DFT results

* Hf2Zr3N5 (space group R-3m), +1% uniaxial strain along [010]: GGA-PBE volume per atom 12.0 A^3/atom
* beta-tin silicon (space group I4_1/amd, tetragonal), +3% [110] uniaxial strain: GFN1-xTB (tight binding) volume per atom 17.1 A^3/atom [measured: unstrained Si (Fd-3m): volume 20.02 Å³/atom (diffraction)]
* HfZrO4 (HZO) (space group I4_1/a, tetragonal), -0.5% [001] uniaxial strain: SevenNet-l3i5 (machine-learned potential) volume per atom 11.5 A^3/atom
* ScTiN2 (space group Pmmn), -2% uniaxial strain along [010]: PET-MAD-S 1.6 (machine-learned potential) volume per atom 10.2 A^3/atom
* SnCO4 (space group P321): r2SCAN meta-GGA volume per atom 14.5 A^3/atom
* Sn3SiO8 (space group C2/m, monoclinic): SevenNet-0 (machine-learned potential) volume per atom 11.3 A^3/atom
* zinc blende ZnS (space group F-43m, cubic), (001) plane strained biaxially by +1.2%: DFT-LDA volume per atom 18.7 A^3/atom [measured: unstrained ZnS (F-43m): volume 19.78 Å³/atom (diffraction)]
* ZrGeO4 (zirconium germanate) (space group Cmmm, orthorhombic): MACE-MPA-0 (machine-learned potential) volume per atom 11.5 A^3/atom [measured: ZrGeO4 (I41/a): volume 10.41 Å³/atom (diffraction)]